L12 Pd3Fe, (111) face, thickness t = 8.8 Å; PBEsol; WF: 5.10 eV
trigonal Ta2ZnS4 [P-3m1]; r2SCAN+rVV10; formation energy per atom: -1.06 eV/atom
monoclinic SnGeS2Se2 [Pm], atomically thin sheet, 1 monolayer; PBE+D3(BJ); cleaving energy: 0.35 J/m^2
trigonal IrCu2 [P-3m1], neutral Ir vacancy (V_Ir), Cu-rich limit, 27-atom supercell under -1.5% (0001) biaxial strain ({111} of the parent cubic lattice); vdW-DF2 (remark: doubtful: it includes the strain energy of another functional's geometry); defect formation energy: 0.59 eV
cubic AcH2 (actinium dihydride) [Fm-3m], F-for-H substitution (F_H), 1/32 substitution; r2SCAN+D3(BJ)-ATM; substitution energy: -4.86 eV
rhombohedral ordered Sc0.75Al0.25N [R-3m], (11-20) face, thickness t = 7.8 Å; LDA (remark: doubtful: it includes the strain energy of another functional's geometry); E_surf: 3.10 J/m^2
PdNiSi2 [Pmn21]; PET-OMat-S (machine-learned potential); polycrystalline shear modulus in the Voigt-Reuss-Hill approximation: 55.54 GPa; aggregate Young's modulus Y (VRH): 148.3 GPa
trigonal ordered Ge0.9375Si0.0625 [P3m1], neutral Ge vacancy (V_Ge) (site 3 of 15), supercell size: 48 atoms; PBE; avg. 1NN radial relaxation around the defect (+ outward, − inward): -0.316 Å; maximum host-atom displacement Δr_max: 0.410 Å
trigonal NbMoCr2Al2C2 [P3m1]; LDA (remark: doubtful: the average over energy may be far from the value at the Fermi level itself, and can even change the other way); electronic density of states near the Fermi level (within about 0.4 eV): 0.667 states/eV per atom
orthorhombic SnPtSe4 [Imma]; PET-OMat-S (machine-learned potential); formation energy per atom: -0.39 eV/atom
tetragonal Nb3Ga2 [P4/mbm], Ta-for-Nb substitution (Ta_Nb) (4-fold site), 1/18 substitution; r2SCAN; electronic density of states near the Fermi level (within about 0.4 eV): 0.387 states/eV per atom
monoclinic Pt4Tl2Bi3I3 [Cm], atomically thin sheet, 2 ML; HSE06; calculated bandgap: 1.03 eV
HfZrN2Cl2, sheet; HSEsol (remark: doubtful); valence band maximum below the vacuum level: 7.40 eV
monoclinic LiYAgP2 [P2/m], neutral N interstitial (N_i), 30 atoms per supercell, pure elements as reference; vdW-DF-cx (remark: doubtful: it includes the strain energy of another functional's geometry); defect formation energy: 0.32 eV
TaSe2 (tantalum diselenide), neutral Ta vacancy (V_Ta) in a sheet, 36-atom cell, Se-rich growth conditions; MACE-MPA-0 (machine-learned potential); defect formation energy: 1.09 eV
orthorhombic PbSnO2 [Imma], (110) face, thickness t = 7.9 Å; LDA; calculated Eg (direct): 1.790 eV
Mg4ZnO5 [C2/m]; MACE-MPA-0 (machine-learned potential); bulk modulus B: 152 GPa
trigonal SnSSe [P3m1], atomically thin sheet, 3 ML; HSE06; calculated bandgap: 1.51 eV; vs expt.: SnSSe (alloy, P-3m1): band gap 1.59 eV (nanostructure, diffuse reflectance)
tetragonal NbSiAs [P4/nmm], (100) face, thickness t = 10.4 Å; r2SCAN+D3(BJ)-ATM; electronic density of states near the Fermi level (within about 0.2 eV): 0.372 states/eV per atom
hexagonal Rb2CO3 (rubidium carbonate) [P63/mcm], (10-11) face, thickness t = 4.1 Å; PBE; calculated Eg (direct): 2.611 eV
rhombohedral MgGeN2 (magnesium germanium nitride) [R-3m], (11-20) face, thickness t = 8.9 Å; PBEsol; mean distance to the closest neighbouring atom: 1.995 Å; extent of the slab's atomic coordinates along the surface normal: 7.552 Å; minimum nearest-neighbour distance: 1.926 Å
ordered GeS0.5Se1.5, atomically thin sheet; PBE+D3(BJ); electronic density of states near the Fermi level (within about 0.4 eV): 0.257 states/eV per atom
orthorhombic Co2Cu3 [Immm]; PBEsol; electronic density of states near the Fermi level (within about 0.2 eV): 0.744 states/eV per atom; DOS spin polarization near EF: -54.10 %; highest spin moment of any atom: 1.468 μ_B
rhombohedral ScInAlGaO6 [R3]; PBEsol; a-axis length: 5.127 Å; lattice constant c: 13.95 Å